Sc4AuCu3 intermetallic (P4/mmm) was studied in HSEsol, where its computed energy gap equals 0.00 eV.
GaAl3N4 (gallium aluminum nitride) (P-43m) (+1.5% biaxial strain in the (001) plane) was studied in evGW0@r2SCAN, where its computed energy gap equals 4.87 eV. When GaAl3N4 (alloy, P63mc) is measured, the band gap is 5.2 eV (film, doped, 295 K, photoluminescence).
C1 N2 Si1 (Pmn21) (+2% biaxial strain in the (001) plane) was studied in optB88-vdW, where its computed energy gap equals 1.89 eV.
Within HISS, CdZn3S4 (cadmium zinc sulfide) (Amm2) is found to have a computed energy gap of 3.48 eV. In experiments on Cd0.25Zn0.75S (alloy, P63mc), the band gap is 3.2 eV (film, optical absorption).